Simulation summary

Mg₅CdO₆ [Amm2] | PBEsol | volume: 11.9 Å^3/atom
PtCoSi [P4/nmm] | PBEsol | N(E) within ~0.2 eV of EF: 0.791 states/eV per atom | GH: 67.36 GPa | isotropic Young's modulus in the Voigt–Reuss–Hill (VRH) scheme: 184.9 GPa | c11: 312.2 GPa | c12: 186.4 GPa | c13: 206.2 GPa
ordered Pb₂CdSe₀.₅Te₂.₅ [P3m1] | r2SCAN | harmonic average of the effective mass of holes over crystal directions: 0.420 m_e
CuNiSi₄ [R-3m] | HSE06 (remark: without LO-TO splitting) | maximum zone-center phonon frequency (no LO-TO splitting): 352 1/cm
PbZn3Se2Te2 [Amm2] | r2SCAN | volume: 28.2 Å^3/atom
SrGeV₂O₈ [C2/m] | r2SCAN | harmonic average of the effective mass of holes over crystal directions: 1.914 m_e
Sc₂BiO₂ [I4/mmm] | r2SCAN-L | volume: 17.1 Å^3/atom
Cs₄H₄TeS₃ [Cm], at the lattice parameters of Rb₄H₄TeS₃ | HSE06 | calculated minimum vertical band gap: 2.083 eV
monoclinic WO3 [P21/c], -1% uniaxial strain along [100] | PET-OMat-S (machine-learned potential) | volume: 14.1 Å^3/atom [measured: unstrained WO3 (P21/c): volume = 13.24 Å³/atom (diffraction)]
Cs₂TaSI₅ [I4mm] | MACE-MPA-0 (machine-learned potential) | volume: 49.3 Å^3/atom
La₂CdCu [Amm2] | SG4 | formation energy: -0.12 eV/atom
CaCu₂In [Fm-3m] | PBEsol | minimum optical phonon frequency ω_min at the Γ point (imaginary modes negative): 78.20 1/cm
Y₄RuNi [I422] | r2SCAN | N(E) within ~0.4 eV of EF: 1.052 states/eV per atom | highest Γ-point phonon frequency of the simulation cell: 180.5 1/cm
AlVO₄ [P2/c] | r2SCAN | volume: 9.1 Å^3/atom
Ti₆GaSn₂ [P-62m] | PBEsol | formation energy: -0.39 eV/atom
CoNiCu4 [P2/m] | HSE06 | calculated band-gap energy: 0.00 eV
Ba₂SrS₃ [Immm] | LDA | formation energy: -2.24 eV/atom
B19 MoPt, under +1.2% shear between [010] and [001] | PBEsol | minimum optical phonon frequency ω_min at the Γ point (imaginary modes negative): 96.91 1/cm
CaCuPtSi₂ [I-4m2], -1.2% (001) biaxial strain | vdW-DF3-opt1 | N(E) within ~0.2 eV of EF: 0.461 states/eV per atom | strain energy per atom: 2.793 meV atom⁻¹ | average in-plane stress (tensile positive): -1.887 GPa
K₂YO₆I [Fm-3m], +3% (001) biaxial strain | MACE-MPA-0 (machine-learned potential) | strain energy per atom: 18.68 meV atom⁻¹ | average in-plane stress (tensile positive): 6.320 GPa
ordered Cd₀.₂Hg₀.₂Zn₀.₆Te [R3m] | Stillinger-Weber (force field) (remark: without LO-TO splitting) | maximum zone-center phonon frequency (no LO-TO splitting): 270 1/cm
ZnY₃N [Pm-3m] | r2SCAN | formation energy: -0.95 eV/atom
CoNi4Al5 [P4/mmm] | PET-OMat-S (machine-learned potential) | bulk modulus: 160 GPa
Ti₃WN₂ [Imm2] | PBEsol | minimum optical phonon frequency ω_min at the Γ point (imaginary modes negative): 153.7 1/cm | dimensionless electron–phonon coupling λel-ph: 0.556 | electronic MFP λe (T = 300 K): 2.601 nm
NiNbP₂ [P6₃/mmc] | HISS | volume: 13.6 Å^3/atom [measured: NiNbP2 (Pnma): volume = 13.78 Å³/atom (diffraction)]
K₂CaZn₂Te₄ [C2/m], at the lattice parameters of K₂CaCd₂Te₄ | r2SCANh | calculated band-gap energy: 2.16 eV
IrNi [R-3m] | SCAN | N(E) within ~0.2 eV of EF: 1.167 states/eV per atom | average Fermi velocity: 4.275 10⁵ m/s
RbMgAsBr₆ [P312] | PBEsol | c44: 5.72 GPa | highest Γ-point phonon frequency of the simulation cell: 268.1 1/cm | Poisson's ratio from the Hill-averaged bulk and shear moduli: 0.312 | aggregate compressional wave velocity VP: 2.525 km/s | aggregate shear-wave velocity VS: 1.319 km/s | ΘD (elastic): 135.0 K
K₂NaAgF₆ [Fm-3m] | r2SCAN (remark: doubtful: a missing or small moment may come from starting with too little spin, or none) | minimum optical phonon frequency ω_min at the Γ point (imaginary modes negative): -66.55 1/cm
Be₃Hg₂ZnS₆ [P3m1], -2.4% (0001) biaxial strain | r2SCAN | lattice parameter a: 3.603 Å | c lattice constant: 19.25 Å | density: 5.264 g/cm^3 | ⟨dNN⟩: 2.203 Å | shortest center-to-vertex distance in the Hg coordination polyhedron: 2.432 Å | maximum first-shell Hg–neighbour separation r_max: 2.521 Å
Au₂InSn₂Sb [P-4m2] | LDA | N(E) within ~0.4 eV of EF: 0.434 states/eV per atom
ordered In₀.₂Al₀.₈N [R-3m] | PBEsol | orientationally averaged refractive index in the long-wavelength limit: 2.448 | signed birefringence (nε − nω): 0.059 [measured: In0.2Al0.8N (alloy, P63mc): size of the birefringence = 0.068 (film, at 413 nm, optically positive, spectroscopic ellipsometry)]